ZnGaAsS (space group Pmm2); r2SCAN+rVV10; net magnetic moment μ 0.00 Bohr magnetons per atom
Cs2GaLi3O4 (space group No. 72); r2SCAN meta-GGA; calculated bandgap 4.63 eV
BeHf6N4 (space group R-3m); r2SCAN meta-GGA; surface energy of the most stable facet and termination 1.68 J/m^2; WF of the most easily formed facet in its most stable termination 3.22 eV
Cu8HfMg3 (space group No. 160); r2SCAN meta-GGA; ρ 7.47 g/cm^3; energy above the lowest-energy combination of other phases 3 meV/atom; cohesive energy Ec 3.69 eV per atom; density of states at the Fermi level 0.49 per eV per atom
La2Pd2O7 (space group Fd-3m), neutral O vacancy; r2SCAN meta-GGA; vacancy-induced Δμ_tot 0.00 μ_B
Co5Sc4Ti (space group No. 123), (110) facet, treated as non-magnetic; r2SCAN+rVV10; work function φ 4.07 eV
KNa3Ga4Te6 (space group C2/m); HSE06 hybrid DFT; calculated bandgap 1.80 eV
telluronevskite (Bi3Se2Te); HSE06 hybrid DFT; ρ 7.64 g/cm^3; energy above the lowest-energy combination of other phases 12 meV/atom
Co3Pd (space group No. 194), single copper impurity atom; r2SCAN meta-GGA; enthalpy of solution of Cu 0.37 eV; solution energy of Cu referenced to its chemical potential at saturation 0.58 eV; volume change per Cu solute atom -3.3 Å3; heat of solution at saturation minus that from the element 0.21 eV
Ag7Mg (space group No. 225); r2SCAN meta-GGA; bulk modulus K 95 GPa
CsGeKS2 (space group No. 12); r2SCAN+rVV10; calculated bandgap 2.07 eV
Al3Ca3N5 (space group No. 2), neutral Al vacancy, Al-rich limit; r2SCAN meta-GGA; defect formation enthalpy ΔHf 7.76 eV
Cs4IrO4 (space group No. 12); r2SCAN+rVV10; ΔEf -1.41 eV per atom
Cd4TeSe3 (space group Pmm2); r2SCAN+rVV10; calculated bandgap 0.83 eV
CrGeO6Sb (space group No. 102); r2SCAN+U; ΔEf -1.97 eV per atom
Sc3SiTe2 (space group R-3m); r2SCAN meta-GGA; weighted surface energy of the Wulff shape 0.81 J/m^2; percentage of total facet area from the dominant form in the equilibrium morphology 48 %; degree of flatness of the equilibrium particle shape 1.04; elongation ratio of the Wulff shape 1; sphericity of the equilibrium crystal shape 0.91; formation energy of a 5-nanometer particle -1.030 eV per atom
CoGe3Lu8O20 (space group No. 1); HSEsol; ΔEf -2.97 eV per atom
BaIrO3 (space group C2/c); r2SCAN meta-GGA; largest atomic magnetic moment 0.64 μ_B; Js 0.17 T; magnitude of the spin polarization at the Fermi level 76 %; min(E_non-FM) − EFM 7 meV per magnetic atom; vs measured: BaIrO3 (C2/m): net moment = 0.006 μB/atom (a weak ferromagnet's, saturated only at 20 T, at 5 K)
Li3YNi8 (space group R3m), (0001) surface; r2SCAN meta-GGA; meta-GGA (r2SCAN) adsorption energy for *F -1.972 eV
Co2Si2Zr (space group No. 139), (001) facet; RPBE; RPBE adsorption energy of H -0.42 eV
Co2MnSb (space group No. 123), (111) facet, slab: large; RPBE; RPBE adsorption energy of H -0.52 eV; RPBE adsorption energy of S -1.51 eV; DFT-RPBE ΔΔE_ads(H − S) 0.99 eV
Tl24SrZn7Cl40 (space group I-4m2); HSEsol; average volume per atom 27.8 Å3/atom
Ga4HgP4Se (space group No. 160), (11-23) facet; r2SCAN+rVV10; surface energy σ 0.90 J/m^2
Y2AsO (space group R-3m); r2SCAN+rVV10; net magnetic moment μ 0.00 Bohr magnetons per atom
Zr2Ru5Si3 (space group Cmc21); r2SCAN meta-GGA; ΔEf -0.74 eV per atom
Mn7V5O16 (space group P-1); r2SCAN+U; modulus of rigidity (G) 53 GPa; Young's modulus (Y) 143 GPa
Sr3Ga3TaSi2O14 (space group P321), (10-10) surface; r2SCAN+rVV10; semi-local DFT electron affinity (EA) 2.63 eV; semilocal IP 7.32 eV
Co2TaAl (space group Fm-3m); r2SCAN meta-GGA; ΔEf -0.50 eV per atom
HgZn3Se4 (space group I-42m), (001) surface; r2SCAN+rVV10; surface energy σ 0.53 J/m^2
N3Sc3Zr (space group No. 217); revTPSS; calculated bandgap 0.00 eV
ordered MgGa1.875Al0.125SiAs4 (space group No. 82), (102) facet; r2SCAN meta-GGA; surface energy σ 0.73 J/m^2
N3ZnZr6 (space group No. 11); r2SCAN meta-GGA; bulk modulus K 149 GPa